{"formula": "DyNi2B2", "sg": "C2/c, monoclinic", "xc": "r2SCAN", "volume [Å³ per atom]": 11.9}
{"formula": "CaMo2N3", "sg": "R3m, rhombohedral", "xc": "r²SCAN+rVV10", "net moment [μB per atom]": 0.00}
{"formula": "4H-SiC crystal grown at 1970 °C (anion share 1) with Al incorporated at 10^20.2 cm⁻³", "xc": "HSE06 defect energies in mass action", "log10 of the holes per cm³": 19.21, "log10 of the compensating charge per cm³": 17.42, "log10 of the solubility per cm³": 20.04, "supersaturation [eV]": 0.133}
{"formula": "CaGe2O5", "sg": "Pbam, orthorhombic", "xc": "r2SCAN", "energy of formation [eV per atom]": -2.29}
{"formula": "hexagonal Laves phase Mn2Co3Ge", "xc": "r2SCAN", "density [g/cm³]": 7.77, "cohesive energy [eV/atom]": 4.25, "states at Fermi level [per eV per atom]": 0.72}
{"formula": "LiPb2Se6", "sg": "I4/mcm, tetragonal", "xc": "r²SCAN+rVV10", "net moment [μB per atom]": 0.00}
{"formula": "YOs2", "sg": "Fd-3m", "case": "(111) surface", "xc": "PBE", "surface energy [J/m²]": 2.01}
{"formula": "caesium tellurite (Cs2TeO3)", "sg": "P321, trigonal", "xc": "r2SCAN", "net moment [μB per atom]": 0.00}
{"formula": "TaSi2", "sg": "I4/mmm", "xc": "PBE", "theoretical band gap [eV]": 0.00, "measured": "TaSi2 (P6222): band gap = 0 eV (a metal, no gap)"}
{"formula": "CdBr", "sg": "I4/mmm, tetragonal", "xc": "r²SCAN+rVV10", "density [g/cm³]": 5.73, "energy above competing phases [meV/atom]": 122, "cohesive energy [eV/atom]": 2.05}
{"formula": "LaOI", "sg": "P4/nmm", "case": "(001) surface", "xc": "r²SCAN+D4", "surface energy [J/m²]": 0.10}
{"formula": "ordered Rb0.5Li0.5F", "sg": "C2/c, monoclinic", "xc": "r2SCAN", "hole self-trapping energy [eV]": 1.78, "depth of the self-trapped hole's level [eV]": 4.52}
{"formula": "Y2RuPd(211)", "sg": "Fm-3m, cubic", "xc": "r2SCAN", "work function [eV]": 3.15}
{"formula": "WNi2P3", "sg": "P-6m2, hexagonal", "xc": "r2SCAN", "density [g/cm³]": 8.35, "energy above competing phases [meV/atom]": 36, "cohesive energy [eV/atom]": 5.04, "states at Fermi level [per eV per atom]": 0.31}
{"formula": "calcium indium oxide (CaIn2O4)", "sg": "Fd-3m, cubic", "xc": "r2SCAN", "net moment [μB per atom]": 0.00}
{"formula": "CsNi2S2", "sg": "I4/mmm, tetragonal", "xc": "PBE", "volume [Å³ per atom]": 20.8}
{"formula": "NaTl2F4", "sg": "C2/m, monoclinic", "xc": "r²SCAN+rVV10", "density [g/cm³]": 7.00, "energy above competing phases [meV/atom]": 43, "cohesive energy [eV/atom]": 3.59}
{"formula": "YWN3", "sg": "R3c", "xc": "r2SCAN", "energy of formation [eV per atom]": -1.18}
{"formula": "TiMo3", "sg": "Pm-3n, cubic", "xc": "r2SCAN", "energy of formation [eV per atom]": 0.01}
{"formula": "GaInSb2 at +1.5% strain", "xc": "golden rule with model ε(q) on k·p from HSE with spin-orbit coupling, exact exchange interpolated by composition", "log10 of the direct hole Auger coefficient Cp [cm⁶/s]": -25.99}
{"formula": "InAs–GaAs mixed crystal with 47% GaAs and Zn impurities at a density of 10^18.6 cm⁻³ (growth conditions: 700 °C, anion share 0.8)", "xc": "HSE (33% exact exchange) with PBEsol spin-orbit shift", "acceptor level [eV]": 0.0198}
{"formula": "Ta2RuPtSn2", "sg": "P-4m2, tetragonal", "xc": "PBE", "density [g/cm³]": 12.25, "energy above competing phases [meV/atom]": -25, "cohesive energy [eV/atom]": 6.19}
{"formula": "Pb2HfO6", "sg": "Pbcn", "xc": "HSE06+D3", "volume [Å³ per atom]": 12.8}
{"formula": "SrAgSF", "sg": "Cmme, orthorhombic", "xc": "r2SCAN", "energy of formation [eV per atom]": -2.28}
{"formula": "Pd3Tl", "sg": "Pm-3m, cubic", "xc": "PBE", "density [g/cm³]": 12.75, "energy above competing phases [meV/atom]": 31, "cohesive energy [eV/atom]": 3.46, "states at Fermi level [per eV per atom]": 0.99}
{"formula": "CaAuPb(011)", "sg": "Pmmn, orthorhombic", "xc": "r2SCAN", "work function [eV]": 3.63}
{"formula": "wülfingite (zinc(II) hydroxide)", "xc": "r2SCAN", "density [g/cm³]": 3.18, "energy above competing phases [meV/atom]": 1, "cohesive energy [eV/atom]": 3.65, "measured": "density = 3.053 g/cm³ (orthorhombic, 298 K)"}
{"formula": "ThCu2GeSi(103)", "sg": "I4mm, tetragonal", "xc": "RPBE", "adsorption energy of H by RPBE [eV]": -0.15, "adsorption energy of CH3 by RPBE [eV]": 0.66, "adsorption energy of H less that of CH3 by RPBE [eV]": -0.81}
{"formula": "YBiO2Br2", "sg": "P21/m", "xc": "HSE06", "theoretical band gap [eV]": 4.63}
{"formula": "Ge with 15% Si, doped with 10^19.8 cm⁻³ Ga, grown at 575 °C", "xc": "r²SCAN", "remark": "in holes, at the solubility limit", "log10 of the doping limit per cm³": 20.67}
{"formula": "auricupride (Cu3Au)", "xc": "PBE", "volume [Å³ per atom]": 13.5, "measured": "volume = 13.08 Å³/atom (diffraction)"}
{"formula": "Sn displaced from its lattice site in GaSb at −1.15% strain", "xc": "PBEsol", "pair's relaxation volume [Å³]": -15.3}